First-principles data

As measured, MoGe2 (Pnma) has a volume of 15.65 Å³/atom (diffraction). With r²SCAN, we obtain for MoGe2 (space group P6222, no. 180) an average volume per atom of 15.0 Å^3/atom. Calculations on Cl(S) (site 2 of 3) in GaInS3 (space group P61, no. 169) (1 in every 18 substituted) with PET-OMat-S (machine-learned potential) yield an energy of substitution of -0.20 eV.